Computed values

alpha-gallium oxide by DFT-r2SCAN (remark: without LO-TO splitting) → top zone-centre optical mode 700 1/cm; vs measured: Ga2O3 (corundum, R-3c): highest zone-centre phonon = 686.7 cm⁻¹ (film, Raman scattering)
monoclinic barium tetrachloroaluminate (P2/c) by r2SCAN+rVV10 (remark: without LO-TO splitting) → top zone-centre optical mode 531 1/cm
orthorhombic tellurium trioxide (Pnma) by DFT-r2SCAN (remark: without LO-TO splitting) → top zone-centre optical mode 860 1/cm
monoclinic AuAgS2 (C2/m) by r2SCAN+rVV10 (remark: without LO-TO splitting) → top zone-centre optical mode 326 1/cm
CaFe2P2 (I4/mmm) by DFT-r2SCAN (remark: without LO-TO splitting) → top zone-centre optical mode 375 1/cm
orthorhombic CoMgSiO4 (Pnma) by r2SCAN+U (remark: without LO-TO splitting) → top zone-centre optical mode 984 1/cm
monoclinic K3SbO4 (P2/c) by DFT-r2SCAN (remark: has imaginary modes; without LO-TO splitting) → top zone-centre optical mode 634 1/cm
monoclinic strontium carbonate (P2_1/m) by DFT-r2SCAN (remark: without LO-TO splitting) → top zone-centre optical mode 1470 1/cm; vs measured: SrCO3 (Pnma): highest zone-centre phonon = 1546 cm⁻¹ (298 K, Raman spectroscopy)
tetragonal ordered LiTa0.5Nb0.5O3 (P4mm) by DFT-r2SCAN (remark: without LO-TO splitting) → top zone-centre optical mode 915 1/cm
orthorhombic strontium hafnate (Pnma) by DFT-r2SCAN (remark: without LO-TO splitting) → top zone-centre optical mode 814 1/cm
Ca3(PO4)2 (R-3m) by DFT-r2SCAN (remark: has imaginary modes; without LO-TO splitting) → top zone-centre optical mode 1096 1/cm; vs measured: highest zone-centre phonon = 1095 cm⁻¹ (powder, Raman)
monoclinic Pt2Y5O12 (C2/m) by DFT-r2SCAN (remark: without LO-TO splitting) → top zone-centre optical mode 685 1/cm